wurtzite InP(101̄0) slab (P6₃mc), thickness t = 10.8 Å by GGA-PBE → γ_surf 0.52 J/m2; vs observed: InP (F-43m): surface energy = 0.86 J/m² ((110) face, fracture surface energy)
Ga₃BAs₄ (P4̄3m) by GGA-PBE (remark: doubtful) → mean electronic dielectric constant ε∞ 16.12, long-wavelength refractive index n∞ averaged over polarisation directions 4.015
black As, 2D slab, N = 2 layers by PBE+D3(BJ) → cleavage energy Ecl 0.66 J/m2
Sn₂TiSiO₈ (C2/m) by optB88-vdW (remark: doubtful) → me* 1.55 mₑ
rock salt PbSe(001) slab, thickness t = 15.3 Å by GGA-PBE → theoretical Eg^dir 0.785 eV; vs observed: bulk PbSe (rocksalt, Fm-3m): smallest direct gap = 0.29 eV (300 K)
KCoMnAs2 (I-4m2) by PET-OMat-S (machine-learned potential) → modulus of rigidity (Hill average) 20.65 GPa, VRH Young's modulus 52.24 GPa, elastic stiffness coefficient c11 71.61 GPa, elastic stiffness coefficient c12 27.87 GPa, elastic stiffness coefficient c13 26.36 GPa, elastic stiffness coefficient c33 41.52 GPa
cubic ZrH₂ by WC → theoretical E_gap 0.00 eV
PbBr₂ (P6₃mc), neutral Br vacancy (V_Br) (site 1 of 2), periodic cell with 24 atoms by LDA (remark: doubtful: the moment doesn't fit the electron count, so bands are partly filled on this k-mesh) → theoretical largest eigenvalue gap in the neighborhood of the Fermi level 1.675 eV, theoretical energy of the lowest unoccupied state relative to the highest occupied state 0.000 eV; vs observed: undoped PbBr2 (Pnma): optical gap = 3.93 eV (8 K, two-photon excitation spectroscopy)
CdI2-type PtSe₂ by GGA-PBEsol → electronic density of states near the Fermi level (within about 0.4 eV) 0.261 states/eV per atom
WSTe (R3m), 2D slab, 1 monolayer by PBE+D3(BJ) → cleavage energy Ecl 0.70 J/m2
Ag₂GeO₃(100) slab (Pmmn), thickness t = 7.6 Å by GGA-PBE → vacuum work function 5.27 eV
Au₃AgNa₄Te₂Se₂ (Fmm2) by r²SCAN → theoretical E_gap 0.00 eV
SnHf₂SiO₈ (I4̄m2) by GGA-PBEsol → volumetric mass density 7.390 g cm⁻³, average nearest-neighbor distance 1.839 Å, a 6.681 Å, unit-cell edge length c 6.361 Å, mean interatomic distance between silicon and its 4 nearest neighbouring atoms 1.653 Å, mean interatomic distance between tin and its 4 nearest neighbouring atoms 1.915 Å
ordered Ge₀.₅Si₀.₅O₂ (P2₁/c) by GGA-PBE → a 5.169 Å, cell length b 4.370 Å, unit-cell edge length c 5.168 Å, volumetric mass density 5.143 g cm⁻³, average nearest-neighbor distance 1.796 Å, conventional unit cell angle β 114.3 degrees
zinc-blende CdTe (F-43m), (110) surface, 11.4 Å film by HSE06@PBE → electron affinity (EA) 3.64 eV; vs observed: CdTe (cubic, F-43m): electron affinity = 4.4 eV
AlCu₃(100) slab (Pmmn), thickness t = 8.3 Å by r2SCAN+D4 → electronic density of states near the Fermi level (within about 0.2 eV) 0.358 states/eV per atom
Te₂Se (P1) by GGA-PBE (remark: doubtful: the cell and its end members may not have kept one structure) → ΔH_mix from the P3121 end members Te and Se -14.30 meV per atom
AuCu5, (001) film, about 13 Å thick ({111} on the underlying cubic axes), with Mg for the outermost Cu by GGA-PBE → electronic density of states near the Fermi level (within about 0.2 eV) 0.357 states/eV per atom
ordered CaI₁.₅Br₀.₅ (C2/m) by GGA-PBEsol → E_form -1.88 eV atom⁻¹
HfCl4 (P-1), neutral Cl vacancy (2-fold site), 30-atom cell, Cl-rich by LDA → ΔEf 4.77 eV
ordered Si₀.₃₇₅Ge₀.₆₂₅ (P4̄3m) by WC (remark: doubtful: it includes the strain energy of another functional's geometry) → ΔH_mix from the Fd3̄m end members Si and Ge 14.18 meV per atom
SnSSe (P3m1), neutral Se vacancy (V_Se) (site 2 of 2), periodic cell with 24 atoms by PBE+D3(BJ) → theoretical energy of the lowest unoccupied state relative to the highest occupied state 0.023 eV
Ti₂ZrC₃(101̄0) slab (P3̄m1), thickness t = 5.5 Å by r²SCAN → vacuum work function 4.21 eV
BN, 2D slab by HSE → theoretical E_gap 5.62 eV